Simulation summary

When ordered ZrSe0.25S0.75 (I4mm, no. 107) is calculated with PBEsol, the V/N is 18 Å³/atom.
When ordered SiSe0.5S1.5 (C2, no. 5) is calculated with PBEsol, the calculated energy band gap is 2.6 eV.
When CsAgF6 (R-3m, no. 166) (at 1.5 GPa) is calculated with PET-OMat-S (machine-learned potential), the V/N is 18 Å³/atom.
We ran r2SCAN on Rb2TlPO4 (I-42m, no. 121) and found that its ΔE_f is -2.0 eV per atom.
We ran r2SCAN on B2 MnPd (Pm-3m, no. 221) (+2% biaxial strain in the (110) plane, other dimensions held) (remark: not the ground state; doubtful) and found that its Fermi-surface average of v_F is 5.413 10⁵ m/s.
We ran DD-RSH-CAM on MgZn5S3Se3 (P3m1) (-1.2% biaxial strain in the (0001) plane) and found that its calculated energy band gap is 3.4 eV.
We ran PBEsol on La4Pd3O8 (I4/mmm, no. 139) (-0.8% biaxial strain in the (001) plane) and found that its V/N is 14 Å³/atom.
We ran LDA on tetragonal Fe2B (I4/mcm) (at 8 GPa) and found that its magnetic moment per atom is 1.3 μB/atom. Measurements on Fe2B (Al2Cu type, I4/mcm) at ambient pressure find a saturation moment per atom of 1.28 μB (bulk magnetic measurements).
When Hf2ZnIn (P4/mmm) is calculated with PBEsol, the ρ(300 K) is 28 μΩ-cm.
We ran SevenNet-l3i5 (machine-learned potential) on LaSbO4 (I41/a, no. 88) and found that its V/N is 15 Å³/atom.
We ran HSE06 on BaAu3Ga2 (P6/mmm, no. 191) and found that its second-order elastic constant C33 is 92.00 GPa, its second-order elastic constant C44 is 25.34 GPa, its polycrystalline Poisson's ratio ν (Hill average) is 0.417, its longitudinal sound velocity v_l (polycrystalline) is 2.727 km/s, its transverse acoustic velocity v_T in polycrystalline form is 1.031 km/s and its Debye temperature from elastic constants is 124.6 K.
We ran HSE06 on IrNiGe2 (Pmc21, no. 26) and found that its ΔE_f is -0.4 eV per atom.
When La2PtZn (Amm2, no. 38) is calculated with HSE06, the lowest ω_opt(Γ) (< 0 if imaginary) is 60.61 cm^-1.
When MnPtCu2 (I4/mmm, no. 139) (+4.5% uniaxial strain along [110]) is calculated with MGGAC, the magnetic moment per atom is 1.1 μB/atom.
We ran PBEsol on BN (F-43m, no. 216) (-1% uniaxial strain along [001]) and found that its lowest ω_opt(Γ) (< 0 if imaginary) is 1053 cm^-1, its average high-frequency dielectric constant is 4.627, its mean long-wavelength refractive index is 2.151 and its optical birefringence (extraordinary minus ordinary) is -0.013. Experiment gives unstrained BN (cubic, F-43m) an electronic permittivity of 4.5 (300 K). Experiment gives unstrained BN (hexagonal layered (hBN), P63/mmc) a size of the birefringence of 0.9 (single crystal, at 250 nm, optically negative, imaging spectroscopic ellipsometry). Experiment gives unstrained BN (zincblende, F-43m) a refractive index of 2.1.
We ran MACE-MPA-0 (machine-learned potential) on ordered Mg0.25Zn0.25Cd0.5Se (Cm, no. 8) and found that its Hill-averaged shear modulus G_H is 16.55 GPa, its VRH Young's modulus is 44.17 GPa, its largest normal-mode wavenumber at the simulation cell's Brillouin-zone center is 262.7 cm^-1, its polycrystalline Poisson's ratio ν (Hill average) is 0.334, its longitudinal sound velocity v_l (polycrystalline) is 3.752 km/s and its transverse acoustic velocity v_T in polycrystalline form is 1.872 km/s.